compound; space group; system; experiment; functional; remark; maximum zone-center phonon frequency (no LO-TO splitting) [cm⁻¹]
W3Ru2; R-3m; -; -; MACE-MPA-0 (machine-learned potential); without LO-TO splitting; 173
PtPd2In; P4/mmm; -; -; optB88-vdW; without LO-TO splitting; 182
YScSb; I4/mmm; -; -; PET-OMat-S (machine-learned potential); without LO-TO splitting; 223
TiNb15; Pm-3m; -; -; DFT (PBEsol); without LO-TO splitting; 222
Y2Mn2Ga2C; C2/m; -; -; PET-OMat-S (machine-learned potential); without LO-TO splitting; 661
SrPbHf2O6; Imm2; -; -; DFT (PBEsol); without LO-TO splitting; 809
HfTi2C2; P6_3/mmc; -; -; MACE-MPA-0 (machine-learned potential); without LO-TO splitting; 605
GaNbCN; P-6m2; -; -; PET-MAD-S 1.6 (machine-learned potential); without LO-TO splitting; 717
HgZn3Se4; I-42m; -; -; PET-MAD-S 1.6 (machine-learned potential); without LO-TO splitting; 223
MnNi2; Cm; -; -; SevenNet-0 (machine-learned potential); without LO-TO splitting; 267
Li2CaGeSe4; I-42m; -; -; r2SCAN meta-GGA; without LO-TO splitting; 363
BaCu2SiTe4; I222; -; -; PET-OMat-S (machine-learned potential); without LO-TO splitting; 340
BSiAsN4; R3; -; -; PET-OMat-S (machine-learned potential); without LO-TO splitting; 1251
parawollastonite-type CdSiO3; -; ε_[010] = -2%, uniaxial; -; DFT (PBEsol); without LO-TO splitting; 1132
V4Mo3Ru2; P-3m1; -; -; PET-OMAD-S (machine-learned potential); without LO-TO splitting; 261
Be2Hf; P6/mmm; +1.5% uniaxial strain along [11-20]; -; r2SCAN meta-GGA; without LO-TO splitting; 630
Pt6Al; R-3; -; -; EAM (force field); without LO-TO splitting; 203
In7N3P3As; Imm2; -; -; PET-OMAD-S (machine-learned potential); without LO-TO splitting; 477
Ag8Co; I4/mmm; -; -; r2SCAN meta-GGA; "not the ground state; without LO-TO splitting"; 160
AgAlSiTe4; I-4; -; -; PET-OMAD-S (machine-learned potential); without LO-TO splitting; 362
K2Au2TiSe4; C222; -; -; SevenNet-l3i5+D3(BJ) (machine-learned potential); without LO-TO splitting; 272
AgPS2; P4mm; -; -; GAM; without LO-TO splitting; 581
V2WFe2; R-3m; -; -; MACE-MPA-0 (machine-learned potential); without LO-TO splitting; 224
RuSi3O8; Immm; -; -; SevenNet-l3i5 (machine-learned potential); without LO-TO splitting; 856
rock salt KBr; -; ε_[111] = +1.5%, uniaxial; KBr (Fm-3m): highest zone-centre phonon 115 cm⁻¹ (film, far-infrared transmission); DFT (PBEsol); without LO-TO splitting; 112
NpS; Fm-3m; -; -; HSE06 hybrid DFT; without LO-TO splitting; 297
MnAu5Ag2; I4/mmm; -; -; r²SCAN+rVV10; without LO-TO splitting; 171
TiNbGa2As2; P4mm; -; -; HSE06 hybrid DFT; without LO-TO splitting; 276
K2UO4; Cmmm; -; -; r2SCAN meta-GGA; without LO-TO splitting; 692
K2TaNbO6; Cm; ε_[001] = +2%, uniaxial; -; r2SCAN meta-GGA; without LO-TO splitting; 842
CsLiHg4Bi2; P3m1; -; -; MACE-MPA-0 (machine-learned potential); without LO-TO splitting; 266
IrCoZn6; Pmm2; -; -; MACE-MPA-0 (machine-learned potential); without LO-TO splitting; 212